{"formula": "rhombohedral Si₅C₃Ge₂", "sg": "R3m", "xc": "PET-OMAD-S (machine-learned potential)", "remark": "without LO-TO splitting", "highest Γ-point phonon frequency [cm-1]": 761}
{"formula": "rock-salt niobium monocarbide", "sg": "Fm3̄m", "xc": "GGA-PBEsol", "remark": "without LO-TO splitting", "highest Γ-point phonon frequency [cm-1]": 541, "measured": "zone-centre TO phonon 17 THz, or 567 cm⁻¹ (zone-centre optical mode, TO and LO not distinguished)"}
{"formula": "rhombohedral ZrRuN₂", "sg": "R3̄m", "case": "[0001]–[11̄00] shear strain: +3.6%", "xc": "GGA-PBEsol", "remark": "without LO-TO splitting", "highest Γ-point phonon frequency [cm-1]": 643}
{"formula": "molybdenum diselenide", "case": "nanosheet, biaxial in-plane strain ε = +1%", "xc": "MACE-MPA-0+D3(BJ) (machine-learned potential)", "remark": "without LO-TO splitting", "highest Γ-point phonon frequency [cm-1]": 336}
{"formula": "monoclinic ordered In₀.₅Ga₀.₂₅Al₀.₂₅N", "sg": "P2₁", "xc": "GGA-PBEsol", "remark": "without LO-TO splitting", "highest Γ-point phonon frequency [cm-1]": 696}
{"formula": "hexagonal ordered Hg₀.₅Zn₀.₅Te", "sg": "P6₃mc", "xc": "MACE-MPA-0 (machine-learned potential)", "remark": "without LO-TO splitting", "highest Γ-point phonon frequency [cm-1]": 169}
{"formula": "orthorhombic ordered In₀.₅Al₀.₅P₀.₅Sb₀.₅", "sg": "Pmm2", "case": "uniaxial strain ∥ [001]: -2%", "xc": "DFT-LDA", "remark": "without LO-TO splitting", "highest Γ-point phonon frequency [cm-1]": 375}
{"formula": "B2 CoFe", "case": "P = 6 GPa", "xc": "MEAM (force field)", "remark": "without LO-TO splitting", "highest Γ-point phonon frequency [cm-1]": 301}
{"formula": "cubic Li₂IrGa", "sg": "F4̄3m", "xc": "optB88-vdW", "remark": "without LO-TO splitting", "highest Γ-point phonon frequency [cm-1]": 430}
{"formula": "trigonal ordered In₀.₅Ga₀.₅P", "sg": "P3m1", "case": "(0001) biaxial strain, ε_∥ = +4.5%, ε_⊥ = 0", "xc": "PET-OMat-S+D3(BJ) (machine-learned potential)", "remark": "without LO-TO splitting", "highest Γ-point phonon frequency [cm-1]": 337, "measured": "unstrained In0.5Ga0.5P (alloy, F-43m): highest zone-centre phonon 372 cm⁻¹ (infrared transmission)"}
{"formula": "cubic LiGa₂", "sg": "Fm3̄m", "xc": "RPBE", "remark": "without LO-TO splitting", "highest Γ-point phonon frequency [cm-1]": 380}
{"formula": "β-AuCd", "case": "(001) biaxial strain, ε_∥ = +2.4%, ε_⊥ = 0", "xc": "GGA-PBEsol", "remark": "without LO-TO splitting", "highest Γ-point phonon frequency [cm-1]": 107}
{"formula": "LiAgTaNbO6", "sg": "R3", "xc": "MACE-MPA-0 (machine-learned potential)", "remark": "without LO-TO splitting", "highest Γ-point phonon frequency [cm-1]": 865}
{"formula": "SbTaS4", "sg": "P-6m2", "xc": "DFT-LDA", "remark": "without LO-TO splitting", "highest Γ-point phonon frequency [cm-1]": 389}
{"formula": "trigonal Sn₃S₂Se", "sg": "P3̄m1", "xc": "PET-OMAD-S (machine-learned potential)", "remark": "without LO-TO splitting", "highest Γ-point phonon frequency [cm-1]": 209}
{"formula": "CuPt-ordered InP₀.₅As₀.₅", "case": "biaxially strained by +1% in the (0001) plane", "xc": "GFN1-xTB (tight binding)", "remark": "without LO-TO splitting", "highest Γ-point phonon frequency [cm-1]": 321}
{"formula": "orthorhombic Mg₃PAs", "sg": "Pmm2", "case": "biaxially strained by +3% in the (001) plane", "xc": "GGA-PBEsol", "remark": "without LO-TO splitting", "highest Γ-point phonon frequency [cm-1]": 360}
{"formula": "hexagonal Ca₂Sc₂CAs₂", "sg": "P6̄m2", "case": "uniaxial strain ∥ [0001]: +3.6%", "xc": "GGA-PBE", "remark": "without LO-TO splitting", "highest Γ-point phonon frequency [cm-1]": 378}
{"formula": "tetragonal Sc₂InBN₄", "sg": "P4/mmm", "xc": "SevenNet-0 (machine-learned potential)", "remark": "without LO-TO splitting", "highest Γ-point phonon frequency [cm-1]": 1098}
{"formula": "orthorhombic Ge₂CTe₆", "sg": "C222", "xc": "MACE-MPA-0 (machine-learned potential)", "remark": "without LO-TO splitting", "highest Γ-point phonon frequency [cm-1]": 400}
{"formula": "trigonal InGaAlN₃", "sg": "P3m1", "xc": "GGA-PBE", "remark": "without LO-TO splitting", "highest Γ-point phonon frequency [cm-1]": 723}
{"formula": "monoclinic In₂AlPSb₂", "sg": "Cm", "xc": "PET-OMAD-S (machine-learned potential)", "remark": "without LO-TO splitting", "highest Γ-point phonon frequency [cm-1]": 380}
{"formula": "cubic LAO", "case": "biaxially strained by -2% in the (111) plane", "xc": "r²SCAN", "remark": "without LO-TO splitting", "highest Γ-point phonon frequency [cm-1]": 718}
{"formula": "TiRu2In", "sg": "P4/mmm", "xc": "PET-MAD-S 1.6 (machine-learned potential)", "remark": "without LO-TO splitting", "highest Γ-point phonon frequency [cm-1]": 301}
{"formula": "tetragonal KCdSb", "sg": "P4/nmm", "case": "biaxially strained by +2% in the (001) plane", "xc": "WC", "remark": "without LO-TO splitting", "highest Γ-point phonon frequency [cm-1]": 147}
{"formula": "monoclinic yttrium niobate", "sg": "P2₁", "xc": "MACE-MPA-0 (machine-learned potential)", "remark": "without LO-TO splitting", "highest Γ-point phonon frequency [cm-1]": 721, "measured": "YNbO4 (M fergusonite (monoclinic), C2/c): highest zone-centre phonon 832 cm⁻¹ (Raman-active modes only, Raman spectroscopy)"}
{"formula": "TiSnSi2O8", "sg": "Immm", "xc": "GGA-PBE", "remark": "without LO-TO splitting", "highest Γ-point phonon frequency [cm-1]": 812}
{"formula": "cupric iodide", "case": "nanosheet", "xc": "GGA-PBEsol", "remark": "without LO-TO splitting", "highest Γ-point phonon frequency [cm-1]": 201}
{"formula": "cubic ordered MgSe₀.₇₅S₀.₂₅", "sg": "Pm3̄m", "xc": "GGA-PBE", "remark": "without LO-TO splitting", "highest Γ-point phonon frequency [cm-1]": 228}
{"formula": "NbW2Si6", "sg": "C222", "xc": "PET-MAD-S 1.6 (machine-learned potential)", "remark": "without LO-TO splitting", "highest Γ-point phonon frequency [cm-1]": 426}
{"formula": "tetragonal yttrium oxychloride", "sg": "P4/nmm", "xc": "GGA-PBE", "remark": "without LO-TO splitting", "highest Γ-point phonon frequency [cm-1]": 504}
{"formula": "orthorhombic In₃AsSb₂", "sg": "Imm2", "case": "biaxially strained by +2.25% in the (001) plane", "xc": "PET-OMAD-S (machine-learned potential)", "remark": "without LO-TO splitting", "highest Γ-point phonon frequency [cm-1]": 203}